Computed values

Formula  Symmetry  System  Theory  Remark  Result  expt.
Hf2ZrC3  Cmmm  -  DFT (LDA)  -  density of states within about 0.4 eV of the Fermi energy 0.146 states/eV per atom  -
ZrVSiN  R3m  -  DFT (LDA)  -  E_form -1.04 eV per atom  -
Ta3WC4  R-3m  +1% uniaxial strain along [0001]  PET-MAD-S 1.6 (machine-learned potential)  -  strain energy 0.840 meV/atom; uniaxial stress σ (positive in tension) 2.543 GPa  -
Na2TlIn  F-43m  -  MS2  -  density of states within about 0.2 eV of the Fermi energy 0.289 states/eV per atom; average band velocity magnitude at E_F 7.169 10⁵ m/s  -
TiMoNi2Si4  P2/m  -  DFT (r2SCAN)  doubtful: it includes the strain energy of another functional's geometry  E_form -0.37 eV per atom  -
BN  -  sheet  HSEsol  -  calculated E_gap 5.77 eV  -
TaVSe5  I4mm  under 4 GPa pressure  DFT-PBE  -  density of states within about 0.2 eV of the Fermi energy 0.618 states/eV per atom  -
cubic SrTiO3  Pm-3m  -1.6% uniaxial strain along [111]  rigid-ion Morse (force field)  -  atomic volume 12.0 Å³/atom  unstrained SrTiO3 (Pm-3m): volume = 11.91 Å³/atom (diffraction)
Hg2SeTe  P-4m2  -  DFT-PBE  -  atomic volume 33.8 Å³/atom  -
δ-WC  -  -  DFT-PBEsol  without LO-TO splitting  ω_max(Γ) 623 cm^-1  -
Gd3WO6Cl3  P63/m  -  PBE+U  -  magnetic moment 1.61 μ_B/atom  -
NaNbCl6  -  sheet, -3% biaxial strain in its plane  DFT-PBEsol  -  average in-plane stress σ_2D (+ tensile, − compressive) -0.465 N/m  -
In4Al2As3Sb3  P3m1  uniaxially strained by +1.6% along [11-20]  PET-OMat-S (machine-learned potential)  -  atomic volume 31.1 Å³/atom  -
ScInN2  C2/m  uniaxially strained by +1.6% along [001]  DFT (LDA)  -  calculated minimum direct band gap 1.112 eV  -
MgZn4O5  Imm2  uniaxially strained by +1.2% along [010]  DFT (r2SCAN)  -  atomic volume 11.9 Å³/atom  -
MgO  Fm-3m  -  DFT (LDA)  -  atomic volume 9.0 Å³/atom  volume = 9.34 Å³/atom (300 K, diffraction)
h-TiAl2  -  -  DFT-PBE  -  frequency of the lowest Γ-point optical mode (negative values denote imaginary frequencies) 213.0 cm^-1  -
TiGaAl  I41md  uniaxially strained by +3% along [001]  PET-OMAD-S (machine-learned potential)  -  atomic volume 15.5 Å³/atom  -
Ti3Sn3N8  P-6  -  DFT-PBE  -  Voigt–Reuss–Hill shear modulus 31.29 GPa; Young's modulus (Voigt–Reuss–Hill average) 86.54 GPa; second-order elastic constant C11 147.6 GPa; second-order elastic constant C12 111.1 GPa; second-order elastic constant C13 87.14 GPa  -
Sn2SSe  P4/mmm  +0.8% uniaxial strain along [100]  DFT-PBE  -  strain energy 0.317 meV/atom; uniaxial stress σ (positive in tension) 0.476 GPa  -
BiSbSeTe2  Imm2  uniaxially strained by +2.25% along [100]  DFT-PBE  -  calculated E_gap 0.00 eV  -
Cu2CdMnCl6  R3  -  DFT-PBEsol  doubtful  harmonic mean of the directional hole effective masses 1.615 m_0  -
IrCu  P-6m2  -  PET-OMat-S (machine-learned potential)  -  compression modulus 222 GPa  -
TaB2  P6/mmm  on the lattice of VB2  DFT (r2SCAN)  -  calculated E_gap 0.00 eV  unstrained TaB2 (P6/mmm): band gap = 0 eV (metallic, no gap)